r2SCAN predicts that a (001) slab of perovskite magnesium metagermanate in Pnma, no. 62 (d_slab = 9.9 Å) has a surface energy of 1.53 J/m2.
PET-OMat-S (machine-learned potential) gives CoNiGeSi in Pmc21 a formation energy of -0.37 eV/atom.
PBEsol predicts that a (001) slab of orthorhombic perovskite strontium hafnium oxide in Pnma, no. 62 (d_slab = 5.7 Å) has an electron affinity of 2.04 eV.
Measurements on Sn3N4 (Fd-3m) find an ionisation energy of 5.9 eV (film). HSE06 predicts that a (0001) slab of β-tin(IV) nitride in P6₃/m, no. 176 (d_slab = 8.7 Å) has an ionization energy of 6.40 eV.
PBEsol predicts that a (001) slab of cubic sodium tetrathiophosphate in I4̄3m, no. 217 (d_slab = 17.3 Å) has an electron affinity of 3.45 eV.
PBE+D3(BJ) gives a Sb_Ta center in hexagonal TaMoS₄ in P6̄m2, no. 187 (Sb doping level: 25%) a density of states within about 0.4 eV of the Fermi level of 0.216 states/eV per atom.
r2SCAN predicts that a (0001)-oriented film of aluminium (approx. thickness 12 Å, In instead of the outermost Al) has a density of states within about 0.2 eV of the Fermi level of 0.446 states/eV per atom.
PBEsol predicts that a (110) slab of tetragonal CoNi₂Cu₂ in I4/mmm, no. 139 (d_slab = 3.5 Å) has a density of states within about 0.2 eV of the Fermi level of 1.080 states/eV per atom, a spin polarisation near the Fermi level of -61.03 % and a largest spin moment on one atom of 1.842 μB.
PBE0@PBE gives a (112̄0) slab of trigonal InAl₂N₃ in P3m1, no. 156 (d_slab = 9.8 Å) an electron affinity of 3.54 eV.
PBE predicts that the (11-20) surface of ZrTaC2 in R-3m (9.6 Å film) has a density of states within about 0.2 eV of the Fermi level of 0.376 states/eV per atom.
PBEsol gives Al5AsSb4 in R3m a lattice constant a of 4.297 Å and a lattice constant c of 52.58 Å.
PBE predicts that a N_O center (next to 2 Ta) in tetragonal Ba₂HfTaO₆ in P4/mmm, no. 123 (N doping level: 16.7%) has a lattice constant a of 4.188 Å, a lattice constant c of 8.285 Å, a mean distance from the doped site to its 2 nearest neighbours of 2.115 Å and a change in volume per atom of 1.168 %.
PBE gives a P_Te center (next to 3 Ge and 3 Sc) in trigonal ScGe₂SbTe₅ in P3m1, no. 156 (P doping level: 20%) a theoretical gap between filled and empty levels of 0.000 eV.
optB88-vdW predicts that a 2D sheet of monoclinic HfZrSn₂S₈ in Pm, no. 6 (2 ML) has an ionization energy of 6.84 eV.
AM05 gives triclinic NbWMo₂Ge₄Si₄ in P1, no. 1 a theoretical band gap of 0.00 eV.
LDA predicts that monoclinic titanium(IV) telluride in C2/m, no. 12 has a density of states within about 0.4 eV of the Fermi level of 0.475 states/eV per atom.
r2SCAN predicts that a (010) slab of orthorhombic HfNbO₄ in Pmmn, no. 59 (d_slab = 5.4 Å) has a density of states within about 0.2 eV of the Fermi level of 0.320 states/eV per atom.
PBE predicts that a neutral Cu_Li center (site 2 of 2) in triclinic Li₂CuMoWO₈ in P1, no. 1 (relative to the pure elements, supercell of 26 atoms) has a formation energy of 3.13 eV.
LDA gives Ge2SiC in R3m a volume of 15.9 Å³/atom.
r2SCAN gives the (010) surface of Hf2TiCN2 in Imm2 (6.8 Å film) a surface energy of 1.66 J/m2.
PBEsol gives the (101) surface of Pt3Al in I4/mcm (6.7 Å film) a density of states within about 0.2 eV of the Fermi level of 0.869 states/eV per atom.
MACE-MPA-0+D3(BJ) (machine-learned potential) predicts that monoclinic Cd₂Hg₆SSeTe₆ in Pm, no. 6 has a highest zone-centre vibration of the computed cell of 240.2 cm⁻¹ and an energy of mixing from Cd8SSeTe6 and Hg8SSeTe6 in the Pmm2 structure of 1.113 meV/atom.
PBEsol predicts that the (11-20) surface of KSbO3 in R-3 (5.4 Å film) has an electron affinity of 3.69 eV.
r2SCAN predicts that a neutral Si_Ti center (site 1 of 2) in tetragonal Ti₅SiN₈ in I4̄, no. 82 (28-atom supercell) has a mean outward shift of the defect site's first shell of neighbours of -0.154 Å and a largest shift of a host atom of 0.155 Å.
LDA predicts that the (11-20) surface of FePd in R-3m (8.0 Å film) has a net magnetic moment of 1.61 μB/atom.
r2SCAN predicts that orthorhombic aluminium niobate in Pbcn, no. 60 has a lattice constant a of 4.478 Å, a lattice constant b of 11.30 Å, a lattice constant c of 4.760 Å, a density of 5.072 g/cm³, a mean distance to the nearest neighbour of 1.883 Å and a shortest distance between two atoms of 1.876 Å.
PBE+D3(BJ) predicts that a (101̄0) slab of wurtzite magnesium selenide in P6₃mc, no. 186 (d_slab = 7.3 Å) has an electron affinity of 3.49 eV.
In the lab, GaSe (phase not stated) shows an electron affinity of 3.35 eV. PBE+D3(BJ) gives a 2D sheet of β-gallium(II) selenide in P6₃/mmc, no. 194 (2 ML) an electron affinity of 3.94 eV.
r²SCAN+D3(BJ)-ATM gives orthorhombic Sc₂TaNbO₈ in Cmmm, no. 65 a formation energy of -3.39 eV/atom.
PBEsol gives a Ta_Nb center in ferroelectric LN (1 of 8 replaced) a lattice constant a of 5.134 Å, a lattice constant c of 13.81 Å, a mean distance from the doped site to its 6 nearest neighbours of 1.995 Å and a change in volume per atom of 0.014 %.
PET-MAD-S 1.6 (machine-learned potential) gives a neutral Pd-on-Cu antisite in Pd3Cu in I4/mmm (32-atom cell, Pd-rich) a formation energy of 0.01 eV.
PBE predicts that a (110) slab of tetragonal hafnium zirconate in I4₁/a, no. 88 (d_slab = 5.4 Å) has an electron affinity of 2.24 eV.